DFT results

Formula, Symmetry, Case, Functional, Remark, Result, measured
RhTa2O6, P42/mnm, -, DFT-r2SCAN, -, largest local moment 0.62 Bohr magnetons; μ_0M_s 0.00 T; energy of the lowest non-ferromagnetic order relative to the ferromagnetic state -32 meV per magnetic atom, -
ScNi4Si(130), Cmmm, no spin, DFT-PBEsol, -, work function 4.57 eV, -
niobium tin carbide, R-3m, -, DFT-r2SCAN, -, ΔHf -0.40 eV atom⁻¹, -
lithium ditungstate, P-1, -, G₀W₀@r²SCAN, -, minimum direct G0W0 band gap (r2SCAN starting point) 6.02 eV; energy of the minimum direct gap above Eg in r²SCAN-based G₀W₀ 0.07 eV, "optical gap 4.03 eV (powder, absorption onset in UV-Vis diffuse reflectance)"
Li3Ta8Ir8Al3Sn5, Pmm2, -, DFT-r2SCAN, -, V/N 17.4 Å^3/atom, -
Ni4Ta2O9, P-3c1, -, DFT-HSE06, -, net magnetization 0.00 Bohr magnetons per atom, -
BaDyCuTe3, Cmcm, -, r²SCAN+rVV10, 4f moments left out, net magnetization 0.00 Bohr magnetons per atom, -
hexagonal rubidium zinc fluoride(10-10), P63/mmc, -, DFT-r2SCAN, -, electron affinity (semilocal DFT) 1.70 eV; ionisation potential from a semi-local functional 6.74 eV, -
AgTiTaO5, P-1, -, DFT-HSE06, -, computed Eg^dir 4.05 eV; computed Eg (with SOC) 3.62 eV; density ρ 5.75 g/cc; E_hull (compound itself excluded from the hull) 12 meV atom⁻¹, -
YZrAs2, Fd-3m, -, DFT-r2SCAN, -, net magnetization 0.00 Bohr magnetons per atom, -
Sr3SnNb8O24, P1, -, DFT-HSE06, -, computed energy gap 3.03 eV, -
YIn2SbO7, Cmcm, -, DFT-r2SCAN, -, ΔHf -2.27 eV atom⁻¹, -